First-principles data

layered LiNiO2 [R-3m]; r2SCAN meta-GGA; density of states N(E) averaged over approximately EF ± 0.2 eV 0.518 states/eV per atom; mean carrier speed at the Fermi energy 1.804 10⁵ m/s; electron spin polarization in an energy window around EF 100 %; largest local spin magnetic moment μ_spin 0.937 Bohr magnetons
ZrTaNb2N4 [P3m1], +2.4% biaxial strain in the (0001) plane; LDA (VWN); density of states N(E) averaged over approximately EF ± 0.2 eV 0.267 states/eV per atom
Fe2CoPtNi4 [Pmmm]; SCAN; density of states N(E) averaged over approximately EF ± 0.2 eV 0.385 states/eV per atom; electron spin polarization in an energy window around EF -28.88 %; largest local spin magnetic moment μ_spin 3.157 Bohr magnetons
NiFe [R-3m], biaxially strained by +0.5% in the (0001) plane; DFT (PBEsol); density of states N(E) averaged over approximately EF ± 0.2 eV 0.910 states/eV per atom; mean carrier speed at the Fermi energy 3.435 10⁵ m/s; electron spin polarization in an energy window around EF -47.95 %; largest local spin magnetic moment μ_spin 2.409 Bohr magnetons; ⟨σ∥⟩ (tension positive) 2.085 GPa; vs lab value: unstrained NiFe (alloy, Fm-3m): ordered moment 2.6 μB (for Fe, neutron diffuse scattering)
BiSbN2Cl2 [Cmmm]; WC (remark: doubtful); density of states N(E) averaged over approximately EF ± 0.2 eV 0.282 states/eV per atom
SnP [I4mm]; DFT-LDA; density of states N(E) averaged over approximately EF ± 0.2 eV 0.254 states/eV per atom; mean carrier speed at the Fermi energy 13.41 10⁵ m/s
Ru2Co5Ni [P4/mmm]; DFT (PBE); density of states N(E) averaged over approximately EF ± 0.2 eV 1.318 states/eV per atom; electron spin polarization in an energy window around EF -28.36 %; largest local spin magnetic moment μ_spin 1.647 Bohr magnetons
PtPb4 [P4/nbm], biaxially strained by -2.25% in the (100) plane; DFT (PBE); density of states N(E) averaged over approximately EF ± 0.2 eV 0.500 states/eV per atom; strain energy per atom 5.900 meV/atom; ⟨σ∥⟩ (tension positive) -1.505 GPa
PdNiZn2 [P4/mmm], +1.6% uniaxial strain along [110]; TPSS; density of states N(E) averaged over approximately EF ± 0.2 eV 0.382 states/eV per atom; mean carrier speed at the Fermi energy 6.263 10⁵ m/s
CaF2-type PtGa2; LDA (VWN); density of states N(E) averaged over approximately EF ± 0.2 eV 0.405 states/eV per atom; mean carrier speed at the Fermi energy 10.07 10⁵ m/s
Ta3Mo2C5 [Immm], biaxially strained by +2% in the (100) plane; DFT-LDA; density of states N(E) averaged over approximately EF ± 0.2 eV 0.456 states/eV per atom
Si7C [P-43m], same cell size and shape as Ge7C; DFT (PBEsol); density of states N(E) averaged over approximately EF ± 0.2 eV 0.063 states/eV per atom
CoAu2Cu3 [P2/m], biaxially strained by +0.5% in the (001) plane; DFT (PBE); density of states N(E) averaged over approximately EF ± 0.2 eV 0.607 states/eV per atom; electron spin polarization in an energy window around EF -52.26 %; largest local spin magnetic moment μ_spin 1.658 Bohr magnetons; strain energy per atom 0.536 meV/atom; ⟨σ∥⟩ (tension positive) 1.336 GPa
fcc Sb [Fm-3m]; PW91+SOC; density of states N(E) averaged over approximately EF ± 0.2 eV 0.678 states/eV per atom; mean carrier speed at the Fermi energy 13.87 10⁵ m/s
BaLaFe2O6 [Fm-3m], under uniaxial strain of -1% in the [111] direction; DFT (PBEsol); density of states N(E) averaged over approximately EF ± 0.2 eV 0.338 states/eV per atom; electron spin polarization in an energy window around EF -46.41 %; largest local spin magnetic moment μ_spin 2.736 Bohr magnetons; strain energy per atom 1.072 meV/atom; stress along the uniaxial loading direction (positive for tension) -2.765 GPa
CsCl-type RhAl, pressurized to 5 GPa; DFT-LDA; density of states N(E) averaged over approximately EF ± 0.2 eV 0.258 states/eV per atom; mean carrier speed at the Fermi energy 5.820 10⁵ m/s
Li2Mg [Cmcm]; DFT (PBE); density of states N(E) averaged over approximately EF ± 0.2 eV 0.486 states/eV per atom
Y2GaSn2As [Amm2], -0.8% uniaxial strain along [100]; DFT (PBE); density of states N(E) averaged over approximately EF ± 0.2 eV 0.402 states/eV per atom; stress along the uniaxial loading direction (positive for tension) -0.771 GPa
ScFeS3 [Pm-3m]; AM05; density of states N(E) averaged over approximately EF ± 0.2 eV 0.916 states/eV per atom; electron spin polarization in an energy window around EF -67.75 %; largest local spin magnetic moment μ_spin 2.057 Bohr magnetons
MgCu2 [I4/mmm], uniaxial strain ∥ [100]: +3%, transverse dimensions constant; PW91; density of states N(E) averaged over approximately EF ± 0.2 eV 0.325 states/eV per atom; mean carrier speed at the Fermi energy 10.41 10⁵ m/s
SrGa2 [P6/mmm], uniaxial strain ∥ [1-100]: -4.5%, transverse dimensions constant; optB88-vdW; density of states N(E) averaged over approximately EF ± 0.2 eV 0.427 states/eV per atom; mean carrier speed at the Fermi energy 5.740 10⁵ m/s; stress along the uniaxial loading direction (positive for tension) -5.734 GPa
CoNi2Pt [P2/m]; r2SCAN meta-GGA; density of states N(E) averaged over approximately EF ± 0.2 eV 0.860 states/eV per atom; mean carrier speed at the Fermi energy 3.256 10⁵ m/s; electron spin polarization in an energy window around EF -64.46 %; largest local spin magnetic moment μ_spin 1.982 Bohr magnetons
CdHgO2 [P4/mmm], +3% biaxial strain in the (001) plane; r2SCAN meta-GGA; density of states N(E) averaged over approximately EF ± 0.2 eV 0.123 states/eV per atom
W2CoNi [Pmmm]; r2SCAN meta-GGA; density of states N(E) averaged over approximately EF ± 0.2 eV 0.695 states/eV per atom; mean carrier speed at the Fermi energy 3.818 10⁵ m/s